First-principles data

At the PET-OMAD-S (machine-learned potential) level, Sc5InN6 (space group P-3m1) shows a modulus of rigidity (Hill average) of 133.7 GPa, an E_VRH of 326.8 GPa, a single-crystal elastic constant C11 of 397.9 GPa, a single-crystal elastic constant C12 of 101.9 GPa, a single-crystal elastic constant C13 of 95.50 GPa and a single-crystal elastic constant C33 of 383.7 GPa.

At the SevenNet-0 (machine-learned potential) level, TiRu (space group R-3m) shows a ΔHf of -0.43 eV/atom. Measurements on TiRu (Pm-3m) find a formation enthalpy of -154 kJ/mol, or -0.7981 eV/atom (calorimetry).

At the PET-OMat-S+D3(BJ) (machine-learned potential) level, In5Sb4Bi (space group R3m) (+2.4% biaxial strain in the (0001) plane) shows a cell volume per atom of 36.9 Å^3/atom.

According to PET-OMat-S (machine-learned potential), RuCo2NiSi8 (space group R3m) (+0.75% biaxial strain in the (0001) plane) has a cell volume per atom of 13.6 Å^3/atom.

According to r²SCAN, GaBSb2 (space group R3m) has a cell volume per atom of 23.3 Å^3/atom.

At the PBE+D3(BJ) level, 2H-stannic sulfide (space group P-3m1) shows a lowest Γ-point phonon frequency excluding acoustic modes (imaginary reported as negative) of 200.0 cm^-1 and a direction-averaged optical dielectric constant of 8.060. In the lab, SnS2 (P-3m1) shows an electronic permittivity of 7.6 (in the basal plane).

According to r²SCAN, CuAgCr2Ti2S8 (space group Imm2) (+3% uniaxial strain along [100]) has a largest Ag–ligand distance in the first coordination shell of 2.431 Å and a mean transverse strain ε_trans of -0.918 %.

According to LDA, PbHgSTe (space group R3m) has a ΔHf of -0.18 eV/atom.

According to PET-MAD-S 1.6 (machine-learned potential), InGaAsSb (space group Pmm2) (+2.4% biaxial strain in the (100) plane) has a cell volume per atom of 29.5 Å^3/atom.

At the r²SCAN level, rock-salt titanium(III) nitride (+1.6% uniaxial strain along [111]) shows a N(E) within ~0.2 eV of EF of 0.402 states/eV per atom and a Fermi-surface average of vF of 7.347 10⁵ m/s.

According to PBE, cubic NaTaO3 (space group Pm-3m) has a computed energy band gap of 2.42 eV. Experiment gives NaTaO3 (phase not stated) a band gap of 4.0 eV (powder, NiO-loaded photocatalyst).

According to LDA, Pb3ZrTi2O9 (space group Pm) (remark: doubtful: it includes the strain energy of another functional's geometry) has a ΔHf of -2.72 eV/atom.